Formula & Symmetry & System & Method & Computed bandgap energy [eV] & experiment \\
\hline
NbZrCN & P4/mmm & -1.5% strain along [100], no Poisson relaxation & DFT-r2SCAN & 0.00 & - \\
CoS & P6$_3$/mmc & - & DFT-PBE & 0.00 & - \\
GaTe & - & sheet, biaxially strained in plane by +1.5% & DFT-HSE06 & 2.13 & - \\
sphalerite (ZnS) & - & +2.4% [111] uniaxial strain & GW (G₀W₀@PBE) & 3.20 & unstrained ZnS (β, zincblende, F-43m): band gap = 3.84 eV \\
MgCd$_2$SnO$_4$ & Amm2 & - & HSE06@PBE & 1.16 & - \\
InGa$_3$N$_4$ & Cm & - & DFT-r2SCAN & 1.41 & InGa3N4 (alloy, P63mc): band gap = 2.55 eV (film, 105 nm, 295 K, optical transmission) \\
h-BN & P63/mmc & - & GW (G₀W₀@LDA) & 4.95 & band gap = 6.0 eV (hexagonal (α-BN), approximate) \\
wurtzite AlN & P6$_3$mc & (0001) in-plane biaxial strain of +0.75% & GW (G₀W₀@PBE) & 5.33 & unstrained AlN (wurtzite, P63mc): band gap = 6.2 eV (298 K) \\